Calculated properties

Tl2SCl6 in Fm-3m was studied in r²SCAN+rVV10, where its enthalpy of formation equals -0.76 eV/atom.
Within DFT-r2SCAN, RbAuF2 in R-3m is found to have an enthalpy of formation of -1.83 eV/atom.
RbTlSe in Pnma was studied in r²SCAN+rVV10, where its enthalpy of formation equals -0.89 eV/atom.
Within r²SCAN+rVV10, RbCuO in Cmcm is found to have an enthalpy of formation of -1.06 eV/atom.
Ti7F27 in P1 was studied in r²SCAN+U, where its enthalpy of formation equals -3.57 eV/atom.
Within DFT-PBE, La2CoCrO6 in P21/c is found to have an enthalpy of formation of -2.50 eV/atom.
Within r²SCAN+U, Y3UO6 in R-3 is found to have an enthalpy of formation of -3.66 eV/atom.
Rb2FeIO6 in Fm-3m was studied in r²SCAN+rVV10, where its enthalpy of formation equals -1.17 eV/atom.
Within DFT-r2SCAN, BeTa2O6 in P42/mnm is found to have an enthalpy of formation of -2.88 eV/atom.
antiperovskite Sr3PbO was studied in DFT-r2SCAN, where its enthalpy of formation equals -1.67 eV/atom.
Within DFT-r2SCAN, HfIr2Sn2Sb in P-4m2 is found to have an enthalpy of formation of -0.65 eV/atom.
CrGeO4 in Pmn21 was studied in r²SCAN+U, where its enthalpy of formation equals -1.99 eV/atom.
lanthanum oxide fluoride in P42/mmc was studied in DFT-HSE06, where its enthalpy of formation equals -3.89 eV/atom. Experimentally, LaOF (R-3m) has a formation enthalpy of -1211 kJ/mol, or -4.184 eV/atom (powder, 298 K, oxide melt drop solution calorimetry).
Within DFT-r2SCAN, SrPdTl2 in Cmcm is found to have an enthalpy of formation of -0.49 eV/atom.
Within DFT-r2SCAN, VRe3Ni2 in P-62m is found to have an enthalpy of formation of -0.01 eV/atom.
nickel(II) metavanadate in P42/mnm was studied in r²SCAN+U, where its enthalpy of formation equals -2.01 eV/atom.
K3Fe2S4 in P1 was studied in DFT-r2SCAN, where its enthalpy of formation equals -1.08 eV/atom.
EuIr3P in I4/mmm was studied in DFT-r2SCAN, where its enthalpy of formation equals -0.70 eV/atom.
La2AlCrO6 in Fm-3m was studied in DFT-r2SCAN, where its enthalpy of formation equals -3.38 eV/atom.
Within DFT-r2SCAN, AgSc2AsTe2 in P-3m1 is found to have an enthalpy of formation of -1.09 eV/atom.
Cs3Fe2Cl9 in P63/mmc was studied in r²SCAN+rVV10, where its enthalpy of formation equals -1.78 eV/atom.
Within DFT-r2SCAN, CsLiHfSe2S in Cmcm is found to have an enthalpy of formation of -1.63 eV/atom.
Within DFT-r2SCAN, ZnMoN2 in R3m is found to have an enthalpy of formation of -0.41 eV/atom.
Within optB86b-vdW, CaSn2P2 in P63/mmc is found to have an enthalpy of formation of -0.53 eV/atom.
Within DFT-r2SCAN, Ti2WAu in Fm-3m is found to have an enthalpy of formation of -0.17 eV/atom.
BaCaI4 in P212121 was studied in HSEsol, where its enthalpy of formation equals -1.87 eV/atom.
Within HSE06+D3, MgH2SO4F2 in Pnma is found to have an enthalpy of formation of -1.94 eV/atom.
MnFe3SiN5 in Cc was studied in DFT-r2SCAN, where its enthalpy of formation equals -0.46 eV/atom.
Within DFT-r2SCAN, Na2Rh3PtB4 in C222 is found to have an enthalpy of formation of -0.38 eV/atom.
Within DFT-PBEsol, Ba4CaCdBi4 in I222 is found to have an enthalpy of formation of -0.85 eV/atom.
Li3MnH5 in Cm was studied in DFT-r2SCAN, where its enthalpy of formation equals -0.28 eV/atom.
LaNiGeH in Cc was studied in DFT-r2SCAN, where its enthalpy of formation equals -0.68 eV/atom.